Simulation summary

Pt2Al3 (space group No. 164) was studied in DFT (LDA) (remark: doubtful: it includes the strain energy of another functional's geometry), where its ΔE_f equals -1.0 eV per atom. Measurements on it find a formation enthalpy of -475 kJ/mol (quoted from the de Boer and Pretorius compilations).

KSnAs (space group No. 186) was studied in PET-MAD-S 1.6 (machine-learned potential), where its ΔE_f equals -0.5 eV per atom.

Within PET-OMat-S+D3(BJ) (machine-learned potential), Mg3PbSe4 (space group No. 215) is found to have a ΔE_f of -0.9 eV per atom.

Within MACE-MPA-0 (machine-learned potential), NiPtCu2 (space group I4/mmm) is found to have a ΔE_f of -0.1 eV per atom.

B3N2P (space group I-4m2) was studied in DFT-PBEsol, where its ΔE_f equals -0.6 eV per atom.

Ti3Ni2 (space group No. 164) was studied in DFT-r2SCAN (remark: doubtful), where its ΔE_f equals -0.2 eV per atom.

VCoSi (space group F-43m) was studied in vdW-DF-cx, where its ΔE_f equals -0.6 eV per atom.

SrCd2Ge2 (space group I4/mmm) was studied in optB88-vdW (remark: doubtful: it includes the strain energy of another functional's geometry), where its ΔE_f equals -0.3 eV per atom.

Within PET-OMat-S (machine-learned potential), LaCo2B2 (space group No. 139) is found to have a ΔE_f of -0.5 eV per atom.

Ta3TiC4 (space group Cmmm) was studied in DFT-PBEsol, where its ΔE_f equals -0.8 eV per atom.

Within PET-OMAD-S (machine-learned potential), WNbSi4 (space group P4/mmm) is found to have a ΔE_f of -0.5 eV per atom.

Sc2YN3 (space group No. 139) was studied in TPSS (remark: doubtful: it includes the strain energy of another functional's geometry), where its ΔE_f equals -1.9 eV per atom.

Within DFT-PBEsol, AuAg2Ga (space group No. 187) is found to have a ΔE_f of 0.0 eV per atom.

Within DFT-PBEsol, ScInN2 (space group No. 115) is found to have a ΔE_f of -0.9 eV per atom.

Within DFT-PBEsol, InBPSb (space group R3m) is found to have a ΔE_f of 0.1 eV per atom.

Within MACE-MPA-0 (machine-learned potential), K2SrC2O6 (space group No. 166) is found to have a ΔE_f of -2.2 eV per atom.